Simulation summary

Within HSEsol, cubic boron arsenide (F-43m) is found to have a volume of 13.4 Å³/atom. Measurements on it find a volume of 13.63 Å³/atom (diffraction).

Within DFT-r2SCAN, HfAu (P4/nmm) is found to have a lattice constant a of 3.491 Å and a lattice constant c of 6.330 Å. In the lab, it shows a = 3.46 Å (TiCu type (B11)).

Ni31Si12 (P321) was studied in HSE06+D3, where its isotropic shear modulus equals 80.4 GPa, its isotropic Young's modulus equals 217 GPa, its isotropic Poisson's ratio equals 0.352, its elastic constant C11 equals 365 GPa, its elastic constant C12 equals 199 GPa and its elastic constant C13 equals 182 GPa. In experiments on Ni31Si12 (P321), the Young's modulus is 177 GPa (average in polycrystalline thin film).

Within vdW-DF-cx, zircon-type LuPO4 (I41/amd) is found to have a bulk modulus of 157 GPa. In the lab, it shows a bulk modulus of 169.3 GPa (Hill average of elastic constants measured by Brillouin scattering).